DFT results

Formula	Symmetry	Case	Functional	Remark	Result	observed
TiSnTe4	P3m1	-	LAK	doubtful: it includes the strain energy of another functional's geometry	E$_{f}$ -0.24 eV atom⁻¹	-
Cr3CN2	P-3m1	-	GGA-PBEsol	-	volumetric mass density 6.523 g/cm^3; nearest-neighbor distance averaged over all atoms 2.013 Å; lattice constant a 2.863 Å; cell parameter along the c axis 14.06 Å; ⟨d⟩ from the Cr site to its 6 NNs 2.026 Å	-
Cu$_{3}$CoNi$_{2}$P$_{3}$	#38	-1% equibiaxial strain in (010)	PBE+rVV10L	-	density of states at the Fermi level 0.522 states/eV per atom	-
Sr$_{2}$VTeO$_{6}$	#166	-	PBE+U	-	E$_{f}$ -2.42 eV atom⁻¹	-
In$_{7}$N$_{4}$P$_{3}$	#160	-	PET-MAD-S 1.6 (machine-learned potential)	-	stiffness matrix element C44 32.95 GPa	-
Pd$_{6}$GeSi$_{5}$	#99	-	r²SCAN	-	density of states within about 0.4 eV of the Fermi energy 0.229 states/eV per atom	-
Ti3TaCo8	R3m	-	PET-OMat-S (machine-learned potential)	-	stiffness matrix element C44 91.90 GPa	-
Sb4N3F3	C2/m	-	GGA-PBEsol	-	cell volume per atom 15.3 A^3/atom	-
BeCu2	Fd-3m	-	r²SCAN	-	lowest zone-centre optic mode frequency (negative when imaginary) -149.5 cm-1	-
elemental bismuth	#225	-	LDA	-	density of states within about 0.4 eV of the Fermi energy 0.764 states/eV per atom	-
W$_{2}$CoB$_{2}$	#71	+0.5% strain applied along the [100] axis	GGA-PBEsol	-	largest B–ligand distance in the first coordination shell 2.068 Å; average lateral strain -0.150 %	-
Be$_{10}$ZnCdO$_{12}$	#1	-	GGA-PBE	-	lattice constant a 5.389 Å; unit cell dimension b 5.390 Å; cell parameter along the c axis 7.688 Å; volumetric mass density 3.922 g/cm^3; nearest-neighbor distance averaged over all atoms 1.676 Å; shortest Be nearest-neighbour distance 1.569 Å	-
double perovskite Ba$_{2}$MnMoO$_{6}$	#225	-	r²SCAN	-	largest single-site spin moment (m$_{max}$) 4.470 μ_B	ordered moment = 3.87 μB (for Mn, 1.5 K, neutron powder diffraction)
TiVC2	R-3m	+1% biaxial strain in the (11-20) plane	PET-OMAD-S (machine-learned potential)	-	energy difference ΔE with respect to the unstrained lattice 2.853 meV atom⁻¹; mean biaxial stress (tension positive) 4.921 GPa	-
TiSiC$_{2}$	#186	-4.5% strain applied along the [1$\bar{1}$00] axis	SevenNet-l3i5 (machine-learned potential)	-	energy difference ΔE with respect to the unstrained lattice 14.47 meV atom⁻¹; uniaxial tensile stress (negative in compression) -8.464 GPa	-
galena (PbS)	Fm-3m	-	r²SCAN	-	cell volume per atom 26.6 A^3/atom	volume = 26.06 Å³/atom (250 K, diffraction)
LiPtCu	#74	-	LAK	-	density of states within about 0.2 eV of the Fermi energy 0.343 states/eV per atom	-
germanium(II) sulfide	-	atomically thin sheet	HSE06@PBE	-	conduction band minimum below the vacuum level 3.11 eV	-
1T-titanium(IV) telluride	-	-	LDA	-	density of states within about 0.2 eV of the Fermi energy 0.466 states/eV per atom; avg. Fermi velocity v$_{F}$ 4.663 10⁵ m/s	-
Ge$_{3}$Si$_{7}$	#44	-	GFN1-xTB (tight binding)	-	calculated E$_{g}$ (direct) 0.283 eV	-
LaInSTe	#160	-	HSE06@PBE	-	calculated energy band gap 1.39 eV	-
InFePBr	#99	at the lattice parameters of InScPBr	rev-vdW-DF2	-	density of states within about 0.2 eV of the Fermi energy 0.942 states/eV per atom; avg. Fermi velocity v$_{F}$ 1.922 10⁵ m/s; degree of spin polarisation around E$_{F}$ -12.81 %; largest single-site spin moment (m$_{max}$) 2.890 μ_B	-
Ir$_{2}$GaBi	#187	-	r²SCAN	-	density of states within about 0.2 eV of the Fermi energy 0.423 states/eV per atom; avg. Fermi velocity v$_{F}$ 6.500 10⁵ m/s	-
Sc$_{2}$SeTe$_{2}$	-	atomically thin sheet, +2.4% in-plane uniaxial strain perpendicular to the shortest lattice vector	GGA-PBE	-	hole effective mass (harmonic mean over directions) 0.194 m0; energy difference ΔE with respect to the unstrained lattice 3.075 meV atom⁻¹; uniaxial stress as force per unit width (positive for tension) 1.586 N/m	-
V$_{4}$CN$_{3}$	#221	-	GGA-PBEsol	-	density of states within about 0.2 eV of the Fermi energy 0.718 states/eV per atom	-
In$_{2}$GaPAs$_{2}$	#115	-	PET-MAD-S 1.6+D3(BJ) (machine-learned potential)	-	stiffness matrix element C44 42.97 GPa; Poisson's ratio (Voigt–Reuss–Hill average) 0.282; estimated Vickers hardness (empirical correlation) 4.883 GPa; polycrystalline longitudinal elastic wave velocity v$_{l}$ 4.492 km/s; transverse wave speed c$_{T}$ in a polycrystalline solid 2.475 km/s; Debye temperature Θ$_{D}$ from the average sound velocity 280.2 K	-
SiSn	#166	-	PET-OMat-S (machine-learned potential)	-	cell volume per atom 27.9 A^3/atom	-
YNi$_{5}$	#191	-	LDA (VWN)	-	density of states within about 0.2 eV of the Fermi energy 1.275 states/eV per atom	-
Mn2Fe5	R-3m	+1.5% uniaxial strain along [0001]	GGA-PBE	doubtful	lattice constant a 2.440 Å; cell parameter along the c axis 42.65 Å; volumetric mass density 8.811 g/cm^3; nearest-neighbor distance averaged over all atoms 2.440 Å; shortest Fe nearest-neighbour distance 2.440 Å; largest Fe–ligand distance in the first coordination shell 2.475 Å	-
HfZrGeSnO8	I-4	-	GGA-PBE	-	cell volume per atom 11.3 A^3/atom	-
LiCaGa	P-6m2	-	r²SCAN	-	lowest zone-centre optic mode frequency (negative when imaginary) 48.69 cm-1	-
sodium niobium oxide	#221	-	r²SCAN	-	transverse wave speed c$_{T}$ in a polycrystalline solid 5.038 km/s; Debye temperature Θ$_{D}$ from the average sound velocity 722.3 K	-